Computed values

Fe7Si [Fm-3m] by r²SCAN => largest atomic moment 2.92 μB, magnetisation 2.29 T, size of the spin polarisation at Fermi level 29 %, lead of parallel spins over the best other order 119 meV per magnetic atom
Sr4BiNTe [P4/nmm], temperature: 600, bands: hse06, carriers: holes, doping: 19 by AMSET without the carriers' screening of phonons (r²SCAN's bands fitted to HSE06's, with spin-orbit coupling) => mobility of holes at 600 K by AMSET 8 cm²/(V s), mobility of holes at 600 K by AMSET along the second-best axis 11 cm²/(V s), share of polar phonons in the pure crystal's scattering of holes at 600 K 99 %, rate at which polar phonons scatter holes in the pure crystal at 600 K 288.3 per ps, mobility with 10¹⁹ holes per cm³ at 600 K by AMSET 7 cm²/(V s), conductivity with 10¹⁹ holes per cm³ at 600 K by AMSET 11 S/cm
B3 aluminium arsenide by PBEsol => volume 23 Å³ per atom [observed: volume 22.67 Å³/atom (diffraction)]
Ti5Ru [C2/m], (011) surface plane by r²SCAN => surface energy 2.2 J/m²